DFT results

- MnGeP2 in I-42d: AM05 spin moment of Mn 3.17 μB
- iseite (Mo<sub>3</sub>Mn<sub>2</sub>O<sub>8</sub>): MS2 spin moment of Mn 4.01 μB, spin moment of Mo 0.01 μB [measured: ordered moment 4.2 μB (for Mn, with the two Mn sites' moments constrained to be equal, at 2 K, by neutron diffraction, on a powder)]
- Mn<sub>2</sub>O<sub>3</sub> in Pbca, no. 61: B3LYP spin moment of Mn 3.35 μB [measured: ordered moment 4.2 μB (for Mn, 2 K, neutron powder diffraction)]
- NiMn in P4/mmm, no. 123: revPBE spin moment of Mn 3.23 μB, spin moment of Ni 0.00 μB [measured: NiMn (L1_0, P4/mmm): ordered moment 3.8 μB (for Mn)]